Simulation summary

When bismuth niobate (space group P3, #143) is calculated with r²SCAN, harmonic, the lowest zone-center optical phonon frequency from r2SCAN (imaginary modes shown as negative) is 85 cm-1, the highest zone-centre mode frequency from r²SCAN, neglecting LO–TO splitting is 852 cm-1, the lowest cell-doubling phonon frequency (r2SCAN, negative if imaginary) is -73 cm-1, the largest imaginary phonon frequency (r2SCAN, given as negative, 0 if none) is -73 cm-1 and the highest lattice vibrational frequency from the r2SCAN meta-GGA is 941 cm-1. Measurements on BiNbO4 (Pnna) find a highest zone-centre phonon of 894 cm⁻¹ (powder, Raman scattering at room temperature).

We ran r2SCAN on Na2B6Se3 (space group R-3c, #167) and found that its magnetic moment per atom is 0.00 μB/atom.

We ran r2SCAN on the (100) surface of LiCuFe3Se4 (space group P-43m) and found that its surface energy per unit area is 0.55 J m-2.

We ran r²SCAN+rVV10 on cubic boron nitride and found that its calculated E_gap is 4.96 eV. Measurements on it find a band gap of 6.4 eV (cubic).

We ran r2SCAN on HfMo2Mn (space group P1) and found that its maximum local magnetic moment is 3.71 Bohr magnetons, its magnetisation μ0M is 0.06 T and its Fermi-level spin polarization magnitude is 4 %.

When Fe6La4O15 (space group Cm, #8) is calculated with r2SCAN, the energy gain ΔE of the lowest spin order identified, collinear or noncollinear, vs. the candidate's own order is 8.5 meV per magnetic atom, the energy lowering due to spin noncollinearity with the structure frozen is 5.6 meV per magnetic atom, the relative spin angle θ for the closest neighbors that are not collinear is 119 °, the energy gain of noncollinear order over the lowest collinear state is 8.5 meV per magnetic atom, the energy lowering from the most stable planar or collinear to a non-coplanar spin structure is 0.0 meV per magnetic atom and the stabilisation of the most favourable collinear or non-collinear magnetic structure with respect to FM is 216 meV per magnetic atom.

When MnRuO7S (space group C222_1, #20) is calculated with r²SCAN+U+rVV10, the magnetic moment per atom is 0.00 μB/atom.

We ran r²SCAN+rVV10 on the (10-17) surface of Sb2As2Se3 (space group R-3m) and found that its surface energy per unit area is 0.44 J m-2.

When BiGeSe4 (space group P3) is calculated with r²SCAN+rVV10, the magnetic moment per atom is 0.00 μB/atom.

We ran r²SCAN+U+rVV10 on a MnCdGeO4(110) slab (space group P4_122, #91) and found that its surface energy per unit area is 1.21 J m-2.

We ran r²SCAN+rVV10 on Rh3V2O10 (space group P-421m) and found that its ρ_calc is 6.29 g cm⁻³, its signed distance to the hull of all other phases (positive above) is 20 meV atom⁻¹, its cohesive energy is 5.42 eV atom⁻¹ and its Fermi-level density of states is 0.20 per eV per atom.

We ran r2SCAN on Ge3MoN3 (space group C2/c) and found that its ρ_calc is 6.25 g cm⁻³, its signed distance to the hull of all other phases (positive above) is 76 meV atom⁻¹, its cohesive energy is 4.70 eV atom⁻¹ and its Fermi-level density of states is 0.10 per eV per atom.

When BiInCs2 (space group Ibca, #73) is calculated with r2SCAN, the ρ_calc is 5.03 g cm⁻³, the signed distance to the hull of all other phases (positive above) is 75 meV atom⁻¹ and the cohesive energy is 1.93 eV atom⁻¹.

We ran r2SCAN on WYBa3As5 (space group P-1, #2) and found that its E_f is -1.08 eV atom⁻¹.

When Ru2ZnO5 (space group Cc, #9) is calculated with r2SCAN, the calculated smallest valence-to-conduction band separation at the same k-point is 0.30 eV.

We ran r2SCAN on Ir3Mn4Ge (space group Pmmm, #47) and found that its E_f is -0.33 eV atom⁻¹.

We ran PBEsol on the (10-10) surface of Sc6CoSb2 (space group P-62m) (no spin) and found that its surface energy per unit area is 1.16 J m-2.

We ran r2SCAN on AlMnCu2 Heusler alloy (space group Fm-3m, #225) and found that its maximum local magnetic moment is 3.73 Bohr magnetons, its magnetisation μ0M is 0.86 T, its Fermi-level spin polarization magnitude is 9 % and its energy change from FM to the most stable non-FM ordering is 96 meV per magnetic atom. In the lab, AlMnCu2 (Fm-3m) shows an ordered moment of 4 μB (Heusler, for Mn) and a saturation magnetisation of 0.912 T (0 K).

When TaIr (space group P4/mmm) is calculated with r2SCAN, the ρ_calc is 19.58 g cm⁻³, the cohesive energy is 8.19 eV atom⁻¹ and the Fermi-level density of states is 0.679 per eV per atom.

When Mo3Ge2 (space group I4/m, #87) is calculated with r2SCAN, the magnetic moment per atom is 0.00 μB/atom.

When lanthanum nickel manganite (space group R-3, #148) is calculated with r²SCAN+U, the E_f is -2.75 eV atom⁻¹.

When Zn3Ag2O4 (space group Pmmm, #47) is calculated with r2SCAN, the V/N is 13.0 A^3/atom.

We ran r²SCAN+U on VInO3 (space group Pbcm, #57) and found that its V/N is 17.6 A^3/atom.

We ran r²SCAN+U on Fe12LaKO20 (space group F23, #196) and found that its modulus of rigidity (G) is 28 GPa and its elastic modulus (E) is 74 GPa.